According to rSCAN, lithium peroxide in P-62m, #189 (+3% uniaxial strain parallel to [1-100]) has a computed bandgap of 2.46 eV. In experiments on unstrained LiO (P63/mmc), the optical gap is 3.0 eV (powder, 295 K, UV/Vis diffuse reflectance).